According to DFT-HSE06, AgSbSe [C2/m] (remark: doubtful) has a theoretical energy band gap of 0.29 eV.
At the DFT (LDA) level, As$_4$Cd$_2$SiSn [I$\bar{4}$2m] (remark: without LO-TO splitting) shows a highest Γ-point phonon frequency of 390 cm⁻¹.
According to r2SCAN+D3(BJ), In3GaSe2S2 [R3m] (-1% biaxial strain in the (0001) plane) has a frequency of the lowest Γ-point optical mode (negative values denote imaginary frequencies) of 18.80 cm⁻¹.
At the optB86b-vdW level, BiP$_2$RbZn$_4$ [R$\bar{3}$m] (remark: doubtful: it includes the strain energy of another functional's geometry) shows an enthalpy of formation of -0.18 eV/atom.
At the DFT-HSE06 level, GeS$_2$ [I$\bar{4}$2d] ((110) biaxial strain, ε = -1.2%) shows a frequency of the lowest Γ-point optical mode (negative values denote imaginary frequencies) of 97.22 cm⁻¹.
According to DFT (LDA), CuNi$_4$Y [F$\bar{4}$3m] has an enthalpy of formation of -0.29 eV/atom.
At the DFT (LDA) level, Cd$_2$Pb$_4$S$_3$Se$_3$ [C2/m] (+2.25% [010] uniaxial strain) shows a strain energy of 2.753 meV atom⁻¹ and a uniaxial normal stress (compression negative) of 1.620 GPa.
At the DFT-PBEsol level, Cu$_3$Mn [R$\bar{3}$m] (remark: not the ground state) shows a magnetic moment per atom of 0.86 μB/atom.
According to DFT-r2SCAN, F$_6$FeNb [Fm$\bar{3}$m] (+1% equibiaxial strain in (001), other strain components zero) (remark: doubtful: the cells may be in different spin or electronic states, so their differences needn't come from the stated change) has a D(E) averaged from about 0.2 eV below to about 0.2 eV above E$_F$ of 0.587 states/eV per atom, a largest local spin magnetic moment μ$_{spin}$ of 3.570 Bohr magnetons, a strain energy of -9.321 meV atom⁻¹ and an average in-plane stress (tensile positive) of 0.391 GPa.
According to DFT-r2SCAN, Na2InGaH4 [Amm2] (remark: doubtful: two programs disagree under PBEsol) has an average high-frequency dielectric constant of 6.259 and a polarization-averaged long-wavelength refractive index of 2.502.
According to DFT-PBEsol, AuInPd$_3$Sn [P3m1] has a D(E) averaged from about 0.2 eV below to about 0.2 eV above E$_F$ of 0.406 states/eV per atom, an orientationally averaged unscreened plasma frequency of 6.718 eV, an in-plane Drude plasma frequency of 7.052 eV, a ħω_p,c of 5.993 eV, a ρ × λ (directional average) of 9.413 10⁻¹⁶ Ω m² and an in-plane ρλ product of 8.824 10⁻¹⁶ Ω m².
At the DFT-PBEsol level, N$_2$ScY [Pmm2] shows a ρ of 5.264 g cm⁻³, an average nearest-neighbor distance of 2.295 Å, a cell length a of 3.295 Å, a lattice parameter b of 4.690 Å, a c of 9.913 Å and a mean distance between the yttrium site and the 6 closest atoms of 2.369 Å.
At the RPA@r2SCAN level, BMg$_3$N$_3$ [P4/mmm] (initial space group P4/mmm) shows an enthalpy of formation of -0.97 eV/atom.
When unstrained Ba2V3O9 (P21) is measured, the volume is 14.70 Å³/atom (diffraction). According to r2SCAN+rVV10, Ba2V3O9 [P21] (+1% biaxial strain in the (001) plane) has a volume per atom of 14.7 Å3/atom.
At the optB88-vdW level, AuMnRhTa [I$\bar{4}$m2] (at the lattice parameters of TaRhNiMn) shows a D(E) averaged from about 0.4 eV below to about 0.4 eV above E$_F$ of 0.672 states/eV per atom and a largest local spin magnetic moment μ$_{spin}$ of 2.328 Bohr magnetons.
At the optB88-vdW level, La3Bi6SbAs2 [C2/m] (+0.5% biaxial strain in the (010) plane) shows a D(E) averaged from about 0.4 eV below to about 0.4 eV above E$_F$ of 0.595 states/eV per atom.
At the DFT-HSE06 level, F$_6$KLiPd [P312] shows a theoretical energy band gap of 4.58 eV.
At the DFT-HSE06 level, Cu$_2$GeMgSe$_2$Te$_2$ [Fmm2] shows an enthalpy of formation of -0.50 eV/atom.
At the DFT-r2SCAN level, Ga3Al2P3As2 [Imm2] shows an orientationally averaged effective hole mass (harmonic average) of 0.259 m0.
Experiment gives LiNbO3 (R3c) an optical gap of 3.81 eV (powder, direct allowed Tauc fit, UV-Visible Tauc plot). According to DFT-PBEsol, ferroelectric LiNbO$_3$ [R3c] has a theoretical energy band gap of 3.50 eV.
According to DFT (LDA), CoCu5 [P4/mmm] (on the lattice of CoPt5) has a theoretical energy band gap of 0.00 eV.
According to HSE12, MnNi5P [P4/mmm] has a magnetic moment per atom of 0.95 μB/atom.
According to DFT-PBEsol, GaMgPd$_2$Sr [I$\bar{4}$m2] has an in-plane ρλ product of 11.75 10⁻¹⁶ Ω m², a ρ$_{0λ}$ along c of 17.63 10⁻¹⁶ Ω m², a Poisson's ratio ν$_H$ in the Hill approximation of 0.360, a v$_L$ (polycrystal) of 4.006 km/s, a polycrystalline transverse sound velocity of 1.871 km/s and a Debye temperature Θ$_D$ from the average sound velocity of 229.5 K.
At the HSEsol+SOC level, PtS$_6$SnTi [R3] (+2.4% equibiaxial strain in (0001), other strain components zero) shows a theoretical minimum vertical band gap of 1.581 eV.
According to EAM (force field), Cu$_5$W [R32] (remark: without LO-TO splitting) has a highest Γ-point phonon frequency of 255 cm⁻¹.
At the SevenNet-l3i5 (machine-learned potential) level, Ag$_2$CuW [P4/mmm] shows a volume per atom of 15.4 Å3/atom.
At the rVV10 level, laitakarite (Bi$_4$SSe$_2$) (at 4.5 GPa) (remark: without LO-TO splitting) shows a highest Γ-point phonon frequency of 215 cm⁻¹.
According to PET-OMat-S+D3(BJ) (machine-learned potential), 1T-HfS2 [P-3m1] (+1.5% biaxial strain in the (0001) plane) has a frequency of the lowest Γ-point optical mode (negative values denote imaginary frequencies) of 141.0 cm⁻¹.
At the DFT-PBEsol level, CsKNa2S2 [P4mm] shows a frequency of the lowest Γ-point optical mode (negative values denote imaginary frequencies) of 71.19 cm⁻¹, an average high-frequency dielectric constant of 3.820, a mean κ$_{lat}$ (T = 300 K) of 0.832 W/mK, a phonon thermal conductivity perpendicular to the c-axis at 300 K of 1.002 W/mK, a c-axis phonon thermal conductivity κ$_{ph}$ at T = 300 K of 0.491 W/mK and a direction-averaged lattice contribution to the thermal conductivity at 300 K with every element isotopically pure of 0.832 W/mK.
According to MS1, SnSiO4 [P2221] has a conduction-band effective mass of 0.69 m0.
At the DFT-r2SCAN level, NNb$_2$Ru [P$\bar{6}$m2] shows an in-plane ρλ product of 6.322 10⁻¹⁶ Ω m² and a ρ$_{0λ}$ along c of 15.22 10⁻¹⁶ Ω m².
According to PET-OMat-S (machine-learned potential), In$_7$P$_5$Sb$_2$ [R3m] has a C44 of 19.74 GPa, a Poisson's ratio ν$_H$ in the Hill approximation of 0.292, an empirically predicted hardness H$_V$ of 3.552 GPa, a v$_L$ (polycrystal) of 4.041 km/s, a polycrystalline transverse sound velocity of 2.192 km/s and a Debye temperature Θ$_D$ from the average sound velocity of 236.7 K.